Computed values

## rocksalt EuSe
vdW-DF2 results
volume: 31.1 Å³ per atom
lab value: volume = 29.66 Å³/atom (diffraction)

## orthorhombic Cu$_{3}$YBa$_{2}$O$_{7}$ in Pmmm, #47
HSEsol, Reuss's bound, as under hydrostatic pressure results
bulk modulus: 125 GPa
lab value: bulk modulus = 106 GPa (powder, 0 K, ultrasonic pulse-echo)

## skutterudite Os$_{4}$CeP$_{12}$
LAK results
lattice constant a: 8.123 Å
lab value: a = 8.063 Å (filled skutterudite, LaFe4P12 type)

## chalcostibite CuSbS$_{2}$
r2SCANh results
volume: 21.0 Å³ per atom
lab value: volume = 20.70 Å³/atom (diffraction)

## tetragonal TlSe
PBEsol results
lattice constant a: 7.947 Å
lattice constant c: 6.968 Å
lab value: a = 8.02, c = 7 Å

## InTe in Fm-3m
AM05 results
formation energy: -0.28 eV per atom
lab value: InTe (I4/mcm): formation enthalpy = -17.2 kcal/mol, or -0.373 eV/atom (298 K)

## Sr2Nb2O7 in Cmc21
B3LYP results
formation energy: -3.23 eV per atom

## monoclinic Ti$_{3}$O$_{7}$H$_{2}$ in C2/m, #12
B3LYP results
theoretical least direct gap: 5.13 eV
lab value: Ti3O7H2 (layered trititanate, C2/m): band gap = 3.65 eV (nanostructure, UV-vis diffuse reflectance)

## monoclinic BaN$_{6}$ in P2$_{1}$/m, #11
HSE06 results
static dielectric constant: 7.6
lab value: static permittivity = 7.7

## bcc Mo
revPBE+D3 results
elastic constant C33: 511 GPa
elastic constant C44: 119 GPa
elastic constant C66: 119 GPa
lab value: C44 = 108.9 GPa (bcc, 298 K)

## beta-GaN
revPBE+D3 results
highest phonon at Γ with LO-TO splitting: 715 cm⁻¹
LO phonon at Γ: 715 cm⁻¹
lab value: zone-centre LO phonon = 92.1 meV (zinc blende, single crystal, 300 K)

## marcasite-type RuSb2 in Pnnm
r2SCAN+D3 results
theoretical band gap: 0.15 eV
lab value: band gap = 0.3 eV (powder, 300 K, thermal activation of conductivity)